Simulation summary

InGa<sub>2</sub>AlO<sub>6</sub> (space group R3) | SevenNet-0 (machine-learned potential) | minimum optical phonon frequency ω<sub>min</sub> at the Γ point (imaginary modes negative) 134.9 1/cm
t-ZrO<sub>2</sub>, pressure: 6 GPa | r2SCAN | minimum optical phonon frequency ω<sub>min</sub> at the Γ point (imaginary modes negative) 138.3 1/cm | ⟨ε<sub>∞</sub>⟩ 5.104 | orientationally averaged refractive index in the long-wavelength limit 2.259 | optical birefringence (extraordinary minus ordinary) -0.109 [experimental value: ZrO2 (baddeleyite, P21/c) at ambient pressure: size of the birefringence = 0.07 (greatest minus least index); ZrO2 (tetragonal, P42/nmc): refractive index = 2.05 (film, visible region, approximate); ZrO2 (tetragonal, P42/nmc) at ambient pressure: electronic permittivity = 4.9 (orientation average)]
Sn<sub>3</sub>P<sub>4</sub> (space group P6<sub>3</sub>/m) | PET-MAD-S 1.6 (machine-learned potential) | minimum optical phonon frequency ω<sub>min</sub> at the Γ point (imaginary modes negative) -90.95 1/cm
CsO<sub>3</sub>Cl (space group Pnma) | PBEsol | minimum optical phonon frequency ω<sub>min</sub> at the Γ point (imaginary modes negative) 23.54 1/cm | ⟨ε<sub>∞</sub>⟩ 2.317 | orientationally averaged refractive index in the long-wavelength limit 1.522 [experimental value: CsO3Cl (R3m): refractive index = 1.508 (powder, at 589 nm, along c, grain immersion in white light)]
GeSe, 2D sheet | LDA | minimum optical phonon frequency ω<sub>min</sub> at the Γ point (imaginary modes negative) 76.42 1/cm
Hf<sub>2</sub>IrNi (space group P4/mmm) | MACE-MPA-0 (machine-learned potential) | minimum optical phonon frequency ω<sub>min</sub> at the Γ point (imaginary modes negative) 46.12 1/cm
cubic PbTiO<sub>3</sub> (space group Pm-3m) | PBE | minimum optical phonon frequency ω<sub>min</sub> at the Γ point (imaginary modes negative) -183.5 1/cm
LaScO<sub>3</sub> (space group P3m1) | PBEsol | minimum optical phonon frequency ω<sub>min</sub> at the Γ point (imaginary modes negative) 133.7 1/cm
CdAl (space group R-3m) | PBE (remark: doubtful: the k-mesh, or the interpolation on it, may be too coarse) | minimum optical phonon frequency ω<sub>min</sub> at the Γ point (imaginary modes negative) 54.43 1/cm
Mg<sub>4</sub>CuSe<sub>5</sub> (space group I4/mmm) | SevenNet-0 (machine-learned potential) | minimum optical phonon frequency ω<sub>min</sub> at the Γ point (imaginary modes negative) -62.05 1/cm
InGaP<sub>2</sub> (space group P-4m2), in the InGaAs<sub>2</sub> lattice | PBE+D3(BJ) | minimum optical phonon frequency ω<sub>min</sub> at the Γ point (imaginary modes negative) 82.84 1/cm
hcp Pd (space group P63/mmc), +2.25% shear strain between [1-100] and [0001] | MEAM (force field) | minimum optical phonon frequency ω<sub>min</sub> at the Γ point (imaginary modes negative) 85.22 1/cm
tetragonal BaTiO3 (space group P4mm), +1% biaxial strain in the (100) plane | r2SCAN | minimum optical phonon frequency ω<sub>min</sub> at the Γ point (imaginary modes negative) -179.3 1/cm | ⟨ε<sub>∞</sub>⟩ 5.379 | orientationally averaged refractive index in the long-wavelength limit 2.319 [experimental value: unstrained BaTiO3 (P4mm): electronic permittivity = 5.8 (square of refractive index); unstrained BaTiO3 (perovskite, P4mm): refractive index = 2.4]
SnGe<sub>2</sub>SiO<sub>8</sub> (space group P2/m), ε<sub>biax</sub> = -0.5% in the (001) plane | PBEsol | minimum optical phonon frequency ω<sub>min</sub> at the Γ point (imaginary modes negative) 142.4 1/cm | ⟨ε<sub>∞</sub>⟩ 4.235 | orientationally averaged refractive index in the long-wavelength limit 2.058
TlPbI3 (space group Pm-3m) | rVV10 | minimum optical phonon frequency ω<sub>min</sub> at the Γ point (imaginary modes negative) -38.86 1/cm
InGaAs<sub>2</sub> (space group P3m1) | PBEsol | minimum optical phonon frequency ω<sub>min</sub> at the Γ point (imaginary modes negative) 42.96 1/cm